C$_{6}$FeKN$_{3}$O$_{3}$ in R$\bar{3}$ by r²SCAN+rVV10 => m$_{h}$ (∥ ab) 22 m_0, c-axis hole mass m$_{h}$,c 36 m_0
indium(II) telluride in C2/m by r²SCAN+rVV10 => hole effective mass along the a axis 0.23 m_0, hole effective mass along [010] 1.0 m_0, m$_{h}$* (⊥ ab plane) 1.8 m_0 [experiment: InTe (I4/mcm): hole mass = 0.2 m_e (in the basal plane, ARPES)]
As$_{2}$K$_{2}$LiTi in Ibam by r²SCAN+rVV10 => c-axis hole mass m$_{h}$,c 3.7 m_0, hole effective mass along [010] 21 m_0
arsenic(V) fluoride in I4/m by r²SCAN+rVV10 => m$_{h}$ (∥ ab) 27 m_0
Cl$_{8}$CsGeMn$_{2}$ in P$\bar{3}$ by r²SCAN+U+rVV10 => m$_{h}$ (∥ ab) 16 m_0, c-axis hole mass m$_{h}$,c 9.1 m_0
F$_{8}$ThZr in P2$_{1}$/c by r2SCAN => hole effective mass along the a axis 6.7 m_0, hole effective mass along [010] 12 m_0
Al$_{2}$O$_{6}$SrTe in C2/c by r2SCAN => hole effective mass along [010] 3.5 m_0, m$_{h}$ at 18° to the (001) plane normal 5.9 m_0, hole eff. mass (18° from a) 13 m_0
Cl$_{8}$CrK$_{2}$Tl in P2/m by r²SCAN+U+rVV10 => c-axis hole mass m$_{h}$,c 1.7 m_0
Ni2CrV3(PO4)6 in P1 by r²SCAN+U => hole effective mass at 11 degrees from the crystallographic c direction 4.7 m_0, hole effective mass m$_{h}$* at 16° from the (100) normal 22 m_0
K$_{2}$O$_{7}$Rb$_{2}$V$_{2}$ in C2/m by r2SCAN => hole effective mass along [010] 5.4 m_0, hole effective mass perpendicular to the bc plane 5.7 m_0, c-axis hole mass m$_{h}$,c 11 m_0
BBr$_{17}$Cs$_{4}$Zr$_{6}$ in P$\bar{4}$2$_{1}$m by r²SCAN+rVV10 => m$_{h}$ (∥ ab) 4.0 m_0, c-axis hole mass m$_{h}$,c 15 m_0
ClH$_{2}$Rb in Pmmn by r²SCAN+rVV10 => hole effective mass along [010] 3.5 m_0, hole effective mass along the a axis 4.2 m_0, c-axis hole mass m$_{h}$,c 12 m_0
NdRb$_{2}$S$_{4}$Y in P2/m by r²SCAN+rVV10 => hole effective mass along the a axis 0.66 m_0, hole effective mass along [010] 0.67 m_0, m$_{h}$* (⊥ ab plane) 3.9 m_0
CdF$_{3}$H in P2$_{1}$/c by r2SCAN => hole effective mass m$_{h}$* at 22° from the (100) normal 8.7 m_0, hole effective mass along [010] 11 m_0, effective hole mass 3° away from the [10$\bar{1}$] direction 20 m_0
NaAgCl2 in R-3m by r2SCAN => m$_{h}$ (∥ ab) 3.0 m_0, c-axis hole mass m$_{h}$,c 2.0 m_0
Na2Sc2TcO6 in C2/m by r2SCAN => hole effective mass along [010] 5.2 m_0, hole effective mass along the a axis 8.8 m_0